Compound & Symmetry & System & Theory & Remark & Result & observed \\
\hline
CaF2 & P42/mnm & - & B3PW91 & - & calculated minimum direct band gap 9.304 eV & CaF2 (Fm-3m): smallest direct gap 12.1 eV (far-UV reflectance) \\
Al$_{3}$P$_{2}$As & Pmn2$_{1}$ & - & PET-OMAD-S (machine-learned potential) & without LO-TO splitting & highest optical phonon frequency at Γ 446 cm⁻¹ & - \\
In$_{3}$V$_{2}$NiSe$_{6}$ & P-62m & - & SOGGA & - & mean atomic volume 20.9 Å³/atom & - \\
Pt$_{7}$Ni$_{2}$ & P-31m & +2.4% biaxial strain in the (11-20) plane & HSE12s & - & density of states within about 0.2 eV of the Fermi energy 0.436 states/eV per atom; spin polarisation of the electronic states near the Fermi level -26.08 %; largest atomic spin magnetic moment 1.661 Bohr magnetons & - \\
NiPtAl$_{2}$ & P4/mmm & +1.6% uniaxial strain along [001] & GAM & - & calculated energy gap 0.00 eV & - \\
orthorhombic TiPd martensite & - & +1.12% shear strain between [001] and [100] & PBEsol & - & lowest q = 0 optical phonon frequency ν$_{opt}$ (minus sign if imaginary) 78.17 cm⁻¹ & - \\
Ta2WMoP4 & P-6m2 & - & SevenNet-l3i5 (machine-learned potential) & - & elastic tensor component C$_{44}$ 144.3 GPa; Voigt-Reuss-Hill Poisson ratio ν$_{VRH}$ 0.315; polycrystalline longitudinal sound velocity 6.124 km/s; transverse elastic wave velocity in the polycrystal 3.183 km/s; θ$_{D}$^el 426.5 K & - \\
Cu$_{3}$AsSe$_{4}$ & P-43m & at 1.5 GPa & rMS-RPBEl & - & density of states within about 0.2 eV of the Fermi energy 0.372 states/eV per atom & - \\